Simulation summary

According to r²SCAN, a sheet of In<sub>3</sub>GaS<sub>4</sub> (ε<sub>biax</sub> = -1% in plane) has a mean electron mass of 0.32 electron masses.
At the GGA-PBEsol level, Li2GeWS6 (R3) shows a lattice constant a of 6.153 Å, a lattice constant c of 17.30 Å, a density of 4.063 g/cm³ and a mean distance to the nearest neighbour of 2.329 Å.
At the HSEsol level, titanium orthosilicate (C2) (biaxially strained by +1.5% in the (001) plane, cell otherwise fixed) shows a calculated smallest direct gap of 5.296 eV.
According to GGA-PBE, La<sub>2</sub>ZnTi<sub>3</sub>O<sub>10</sub> (I-4m2) has a lattice constant a of 3.841 Å, a lattice constant c of 27.40 Å, a density of 5.313 g/cm³, a mean distance to the nearest neighbour of 1.990 Å, a shortest distance from La to its first shell of neighbours of 2.508 Å and a longest distance from La to its first shell of neighbours of 2.927 Å.
According to GGA-PBEsol, Al<sub>2</sub>Pt (I4/mcm) has an energy of formation of -0.69 eV per atom. Measurements on Al2Pt (Fm-3m) find a formation enthalpy of -252 kJ/mol, or -0.8706 eV/atom (quoted from the de Boer and Pretorius compilations).
According to rigid-ion Morse (force field), MgZn<sub>2</sub>O<sub>3</sub> (Cc) (-4.5% [001] uniaxial strain) has a volume of 11.6 Å³ per atom.
At the r²SCAN level, Sn<sub>3</sub>Si<sub>4</sub>C<sub>5</sub>Ge<sub>2</sub> (Cm) shows a lattice constant a of 13.30 Å, a lattice constant b of 3.178 Å, a lattice constant c of 10.05 Å, a density of 5.272 g/cm³, a mean distance to the nearest neighbour of 2.039 Å and a β of the conventional cell of 92.05 °.
At the PET-OMat-S+D3(BJ) (machine-learned potential) level, monoclinic zinc tungstate (-2% biaxial strain parallel to (100)) shows an energy relative to the unstrained cell of 6.786 meV/atom and a mean in-plane stress, positive in tension of -4.925 GPa.
At the GGA-PBEsol level, ZrTaSi<sub>4</sub> (F222) shows a density of 7.019 g/cm³, a mean distance to the nearest neighbour of 2.588 Å, a lattice constant a of 4.923 Å, a lattice constant b of 8.432 Å, a lattice constant c of 8.766 Å and a mean distance from the Zr site to its 14 nearest neighbours of 2.902 Å.
According to GGA-PBE, HfNbAlC (P-3m1) (on the lattice of TiNbAlC) has a density of states within about 0.2 eV of the Fermi level of 0.338 states/eV per atom.
At the revPBE level, lanthanum copper oxyselenide (P4/nmm) (biaxially strained by +3% in the (001) plane, cell otherwise fixed) shows a calculated smallest direct gap of 1.492 eV. Measurements on unstrained LaCuOSe (tetragonal, P4/nmm) find a band gap of 2.82 eV (direct).
According to GGA-PBEsol, bcc lead has a density of states within about 0.2 eV of the Fermi level of 0.575 states/eV per atom and a mean Fermi velocity of 13.41 10⁵ m/s.